First-principles data

PBEsol run on Mg5HgSe4Te2 [P3m1, No. 156] finished: elastic Debye temperature = 190.2 K
r²SCAN+D3(BJ)+SOC run on Mg5S3SeTe [Imm2, No. 44], [100], [010] shear strain component = +2.25% finished: theoretical band gap = 2.27 eV
r2SCAN run on Zr3CuGa5 [P-62m] finished: density of states within about 0.2 eV of the Fermi level = 0.628 states/eV per atom
MACE-MPA-0 (machine-learned potential) run on DyMn2Si2 [I4/mmm] finished: volume = 15.7 Å³ per atom
r2SCAN run on BiAlPAs [R3m, No. 160] finished: formation energy = -0.13 eV per atom
BEEF-vdW run on HfIn2 [P4/mmm, No. 123] finished: density of states within about 0.4 eV of the Fermi level = 0.722 states/eV per atom
GW (G₀W₀@HSE06) run on chalcopyrite ZnSnAs2 finished: theoretical smallest direct gap = 0.775 eV [observed: band gap = 0.7 eV (polycrystal, thermal gap from Arrhenius slope of high-temperature conductivity)]
LDA run on CdSn2I3Br3 [Cm] finished: mean electron effective mass = 0.36 electron masses
AM05 run on RbMgBiBr6 [P312, No. 149] (remark: doubtful: it relaxed to a cell whose proportions differ from the given one's by over 8%) finished: formation energy = -1.48 eV per atom
HSE06 run on IrCo2Al3 [P4/mmm, No. 123] (remark: doubtful) finished: volume = 12.2 Å³ per atom
r²SCAN0 run on Pb2Sn2Se2TeS [Cm, No. 8] finished: volume = 29.5 Å³ per atom
PBEsol run on In2Sc3P5 [C2/m, No. 12] finished: density of states within about 0.4 eV of the Fermi level = 0.248 states/eV per atom
PBEsol run on SrCaNBr [P63mc, No. 186] finished: static dielectric constant = 14.5
r²SCAN+rVV10 run on BaCdOPo [P63mc] finished: volume = 29.0 Å³ per atom
r²SCAN+D3(BJ) run on Pt4NbV3 [I4/mmm, No. 139] finished: volume = 14.4 Å³ per atom
MACE-MPA-0 (machine-learned potential) run on LiLuPdSn [F-43m, No. 216], keeping the LiLuNiSn lattice (remark: without LO-TO splitting) finished: highest zone-center phonon frequency = 420 cm⁻¹
DD-r²SCANH run on GdCuO2 [P63/mmc, No. 194], at 1.5 GPa finished: largest spin moment on one atom = 6.944 μB
HSE06+D3 run on Mg2Al2Te4Se [P-3m1, No. 164], uniaxial [1-100] strain of +1% (remark: doubtful: the cell may not be fully relaxed) finished: volume = 28.4 Å³ per atom
PBEsol run on Sr2GaNbO6 [I4/m, No. 87] finished: theoretical band gap = 3.51 eV [observed: band gap = 3.8 eV (powder, diffuse reflectance)]
PBEsol+DMFT run on Sc3Ni2Zn [P4/mmm, No. 123] finished: largest lasting moment of a d shell in the paramagnet = 0.052 μB, largest instantaneous moment of a d shell = 1.014 μB, mass enhancement of the quasiparticles = 1.103
PET-MAD-S 1.6 (machine-learned potential) run on TaSc2Ru3 [P4/mmm, No. 123] finished: volume = 16.2 Å³ per atom
r2SCAN run on ThCr2Si2-type SrCo2Si2, +1% (001) biaxial strain finished: lowest optical phonon at the zone centre (negative if imaginary) = 153.2 cm⁻¹
PBEsol run on B8 AlP (remark: without LO-TO splitting) finished: highest zone-center phonon frequency = 436 cm⁻¹
TPSS run on V2In [I4/mmm, No. 139] finished: volume = 15.8 Å³ per atom